Calculated properties

ZrTi3Si4 (#6) was studied in rSCAN, where its electronic density of states near the Fermi level (within about 0.2 eV) equals 0.285 states/eV per atom. Within DFT-PBEsol, monoclinic BaBiO3 (C2/m) (+1.5% biaxial strain in the (001) plane) is found to have an electronic density of states near the Fermi level (within about 0.2 eV) of 0.041 states/eV per atom, a strain energy per atom of 3.544 meV/atom and a mean in-plane normal stress in the tension-positive convention of 2.477 GPa. Within DFT-PBE, BiTe (Fm-3m) (+1% biaxial strain in the (110) plane) is found to have an electronic density of states near the Fermi level (within about 0.2 eV) of 0.838 states/eV per atom, a strain energy per atom of 0.532 meV/atom and a mean in-plane normal stress in the tension-positive convention of 0.371 GPa. Within DFT-PBEsol, CuZnAsF (#156) (at 6 GPa) is found to have an electronic density of states near the Fermi level (within about 0.2 eV) of 0.293 states/eV per atom and a Fermi-surface average of vF of 6.349 10⁵ m/s. Within revTPSS, Pd5NiGe3 (#38) (+3.6% uniaxial strain along [010], other dimensions held) is found to have an electronic density of states near the Fermi level (within about 0.2 eV) of 0.240 states/eV per atom. bcc Fe (#229) was studied in DFT (LDA), where its electronic density of states near the Fermi level (within about 0.2 eV) equals 1.018 states/eV per atom, its Fermi-surface average of vF equals 4.124 10⁵ m/s, its spin polarization ratio near the Fermi energy equals 37.41 % and its largest atomic spin magnetic moment equals 2.042 Bohr magnetons. As measured, it has an ordered moment of 2.2 μB (for Fe, neutron scattering). Within DFT (r2SCAN), FePt2Ni (P4/mmm) is found to have an electronic density of states near the Fermi level (within about 0.2 eV) of 0.563 states/eV per atom, a Fermi-surface average of vF of 4.503 10⁵ m/s, a spin polarization ratio near the Fermi energy of -55.43 % and a largest atomic spin magnetic moment of 3.480 Bohr magnetons. Within revPBE, Fe2AlB2 (#65) is found to have an electronic density of states near the Fermi level (within about 0.2 eV) of 0.375 states/eV per atom, a spin polarization ratio near the Fermi energy of -2.62 % and a largest atomic spin magnetic moment of 1.331 Bohr magnetons. In the lab, it shows an ordered moment of 1.3 μB (for Fe, 8 K, neutron powder diffraction). Pt2GeSi (#123) (on the lattice of Ru2GeSi) was studied in DFT-PBEsol, where its electronic density of states near the Fermi level (within about 0.2 eV) equals 0.311 states/eV per atom. Within GFN1-xTB (tight binding), SnSi3C2Ge2 (#8) (-2% uniaxial strain along [100]) is found to have an electronic density of states near the Fermi level (within about 0.2 eV) of 0.048 states/eV per atom. YAlS3 (Pm-3m) (at 2.5 GPa) was studied in PW91 (remark: doubtful), where its electronic density of states near the Fermi level (within about 0.2 eV) equals 0.109 states/eV per atom. KTi2CP (#99) was studied in DFT-PBEsol (remark: doubtful), where its electronic density of states near the Fermi level (within about 0.2 eV) equals 0.316 states/eV per atom.